Simulation summary

Crystal & Space group & Case & Method & Remark & Result & measured \\
\hline
tetragonal ZnAl2Se4 & I-4 & - & DD-r²SCANH with spin-orbit coupling & - & theoretical band-gap energy 3.80 eV & band gap 3.68 eV (single crystal, 10 K, direct, from A exciton series limit, E||c, excitonic reflection spectra) \\
Mg3Nb2O8 & C2/c & - & r2SCAN meta-GGA & - & E_form -2.97 eV/atom & - \\
tetragonal ZrTi3As2 & I4mm & - & r2SCAN meta-GGA & - & compression modulus 143 GPa & - \\
hexagonal Ti3AlC2 & P63/mmc & neutral missing C atom & DFT (PBEsol) & - & vacancy-induced change in total magnetic moment 0.00 Bohr magnetons & - \\
rhombohedral GaTe & R3m & - & the study of doping limits (r²SCAN+rVV10, against HSE06's band edges) & - & EF − EV at the p-type doping limit -1.37 eV & - \\
trigonal Pt8Ag & P-31m & - & r2SCAN meta-GGA & - & net magnetic moment μ 0.00 μ_B/atom & - \\
beta-SrAl2O4 & P6322 & - & HSE06 hybrid DFT & - & theoretical band-gap energy 5.18 eV & SrAl2O4 (P21): band gap 6.5 eV \\
In2O(PO4) & P-1 & - & r2SCAN meta-GGA & - & density 5.63 g/cm3; formation energy with respect to competing phases -16 meV/atom; cohesive energy Ec 4.88 eV/atom & - \\
triclinic SrPrEuNbO6 & P-1 & - & r²SCAN+rVV10 & - & V/N 14.7 Å³/atom & - \\
rhombohedral BiGeTe3 & R-3 & - & HSE06 hybrid DFT & - & net magnetic moment μ 0.00 μ_B/atom & - \\
monoclinic LiPr2(CN2)2F3 & C2/c & - & r2SCAN meta-GGA & - & V/N 12.3 Å³/atom & - \\
ZrNi2Si2 & I4/mmm & interstitial Co & r2SCAN meta-GGA & - & binding energy (BE) of one additional Co atom -2.29 eV; relaxation volume of one Co interstitial 14.1 Å^3; change in total magnetic moment of the cell on adding one Co atom 0.00 Bohr magnetons & - \\
Ag2CdSiS4 & I-42m & - & r2SCAN meta-GGA & - & shear modulus 17 GPa; elastic modulus (E) 47 GPa & - \\
orthorhombic Bi2SiO5 & Cmc21 & (310) face & band alignment in G0W0 (on r²SCAN's bands) & - & G0W0 ionization potential 7.87 eV; G0W0 electron affinity of the most stable surface 3.35 eV & - \\
orthorhombic CdGaSbTe & Pmn21 & elements: metals & r²SCAN+rVV10 & - & lowest formation energy of an AB + BA antisite defect pair 0.62 eV & - \\
monoclinic Fe5B2 & C2/c & - & r2SCAN meta-GGA & - & V/N 9.8 Å³/atom & - \\
tetragonal Lu2Be2GeO7 & P-421m & - & r2SCAN meta-GGA & - & compression modulus 171 GPa & - \\
tetragonal CdIn2SiAs4 & I-42m & - & HSE06+D3 & - & net magnetic moment μ 0.00 μ_B/atom & - \\
tetragonal LiY2Si2 & P4/mbm & (110) face & r2SCAN meta-GGA & - & specific surface energy 1.25 J m-2 & - \\
trigonal CuTa2S4 & P3m1 & - & r2SCAN meta-GGA & - & elongation of the equilibrium morphology 1; relative area of the most exposed facet family in the Wulff construction 91 % & - \\
Ba3Cr4(AsP3O12)(PO4)5 & P1 & - & r²SCAN+U & - & density 3.82 g/cm3; formation energy with respect to competing phases 69 meV/atom & - \\
Fe2Co3Si & Cmmm & - & r2SCAN meta-GGA & - & compression modulus 209 GPa & - \\
ScGaN2 & Pmc21 & - & G0W0@r²SCAN & - & theoretical Eg^G₀W₀ 3.74 eV & - \\
rock-salt ScN & Fm-3m & - & r²SCAN+rVV10 & - & shear modulus 172 GPa; elastic modulus (E) 408 GPa & - \\
cubic Mn2FeSi & F-43m & - & DFT (PBEsol) & - & maximum local magnetic moment 2.04 Bohr magnetons; magnetisation μ0M 0.00 T; magnitude of the spin polarization at the Fermi level 0.00 %; E(lowest non-FM order) − E(FM) -32 meV per magnetic atom & - \\
orthorhombic TlAsO2 & Pbcm & - & r²SCAN+rVV10 & - & theoretical Eg^dir 2.56 eV & - \\
rhombohedral Na2Mg3Br8 & R-3m & (0001) face & r2SCAN meta-GGA & - & specific surface energy 0.21 J m-2 & - \\
LaWO4 & P2/c & - & r²SCAN+U & - & E_form -2.93 eV/atom & - \\
orthorhombic Sb4Te3Se3 & Pmc21 & - & r²SCAN+rVV10 & - & theoretical band-gap energy 0.89 eV & Sb2Se1.5Te1.5 (alloy): optical gap 0.09 eV (optical properties) \\
monoclinic AuTl5Bi2 & C2/c & (101) face & RPBE & relaxed again to a volume 11% larger than its try's & RPBE adsorption energy of C 4.73 eV & - \\
GdIBr2 & C2/m & - & r²SCAN+rVV10 & - & net magnetic moment μ 0.00 μ_B/atom & - \\
orthorhombic ZnCrO4 & Cmcm & - & r2SCAN meta-GGA & - & net magnetic moment μ 0.00 μ_B/atom & - \\